Simulation summary

- Ba2AsCl (space group P4/mmm): MS0 (remark: doubtful: the gap is so narrow that the bands may be crossed or inverted) calculated minimum direct band gap 0.120 eV
- cubic ZrIrSb (space group F-43m, No. 216), ε<sub>biax</sub> = -3.6% in the (001) plane: LDA calculated minimum direct band gap 1.935 eV [expt.: unstrained ZrIrSb (F-43m): smallest direct gap = 1.9 eV (powder, diffuse reflectance)]